First-principles data

Formula	Symmetry	Case	Method	Remark	Result	expt.
ZrTi₃V₂N₆	Pmm2	(001) biaxial strain, ε = -1.6%	DFT (PBEsol)	-	longest distance from N to its first shell of neighbours 2.216 Å; strain normal to the (001) plane 1.262 %	-
TiCo2Be	Fm-3m	-	DFT (PBE)	-	bulk modulus 192 GPa	-
Cu₂ScAlO₄	C2/m	-	DFT (PBE)	doubtful	hole mass (harmonic mean over directions) 5.774 m_e	-
Al₃P₂N	Cmc2₁	-	DFT (PBEsol)	-	calculated band gap 1.81 eV	-
HfSnTe4	-	sheet	DFT (PBEsol)	-	density of states within about 0.2 eV of the Fermi level 0.338 states/eV per atom	-
TiV₃O₈	P2/m	-	DFT (PBEsol)	-	density of states within about 0.4 eV of the Fermi level 0.458 states/eV per atom; spin polarisation near the Fermi level 79.84 %; largest spin moment on one atom 1.133 μB	-
YGa₂N₃	P3̄m1	-	DFT (PBE)	-	elastic Debye temperature 495.0 K	-
LiBi	P4/mmm	-	DFT (r2SCAN)	-	density of states within about 0.2 eV of the Fermi level 0.314 states/eV per atom; mean Fermi velocity 13.40 10⁵ m/s; shear modulus (Hill average) 14.13 GPa; Young's modulus (Hill average) 37.72 GPa; elastic constant C11 106.9 GPa; elastic constant C12 6.87 GPa	-
zinc-blende GaAs	F-43m	-	PBEsol+D3(BJ)	-	volume 22.5 Å³/atom	volume = 22.59 Å³/atom (diffraction)
FeBr2	-	sheet, +2% biaxial strain in its plane	DFT (PBE)	-	magnetic moment 1.33 μB/atom	-
CrMnP₂S₆	C2	(001) biaxial strain, ε = +0.5%	vdW-DF	-	magnetic moment 0.81 μB/atom	-
WMo	Amm2	+1.5% uniaxial strain along [010]	DFT (PBEsol)	-	longest distance from W to its first shell of neighbours 2.732 Å; mean transverse strain -0.389 %	-
SrCaCu2O4	I4/mmm	-1% biaxial strain in the (001) plane	DFT (PBE)	doubtful	strain normal to the (001) plane 0.434 %	-
Mg₂SiGeO₆	R3	(0001) biaxial strain, ε = +1%	MACE-MPA-0+D3(BJ) (machine-learned potential)	-	volume 9.5 Å³/atom	-
HfMoN2	P-3m1	-	DFT (PBE)	doubtful	density of states within about 0.2 eV of the Fermi level 0.286 states/eV per atom	-
zinc-blende SiGe	-	-	revPBE	doubtful: it includes the strain energy of another functional's geometry	formation energy 0.04 eV/atom	-
AuCuSn₂	P6̄m2	-3% [11̄00] uniaxial strain	DFT (PBE)	-	density of states within about 0.2 eV of the Fermi level 0.346 states/eV per atom	-
MgCdTe₂	P4̄m2	-	SevenNet-l3i5 (machine-learned potential)	-	volume 35.4 Å³/atom	-
CdSc₂SnO₆	P6̄m2	pressurized to 6 GPa	DFT (PBEsol)	-	calculated band gap 0.00 eV	-
TiTaNbCo9	P4mm	+1.5% biaxial strain in the (110) plane	DFT (PBEsol)	-	volume 11.6 Å³/atom	-
KLi₃H₈N₄	I4̄	-	DFT (PBEsol)	-	volume 10.4 Å³/atom	-
Hf₃TiAl₂C₂	P3̄m1	(0001) biaxial strain, ε = +1.5%	DFT (PBE)	-	volume 16.5 Å³/atom	-
Ti₂TaVSi₄	Pmmm	-	DFT (LDA)	-	density of states within about 0.2 eV of the Fermi level 0.555 states/eV per atom	-
CaGa2	P6/mmm	-	PET-MAD-S 1.6 (machine-learned potential)	doubtful: it relaxed to a cell whose proportions differ from the given one's by over 8%	formation energy -0.60 eV/atom	CaGa2 (P63/mmc): formation enthalpy = -116 kJ/mol, or -0.402 eV per atom (give or take 0.05, at 298 K, by liquid-gallium solution calorimetry)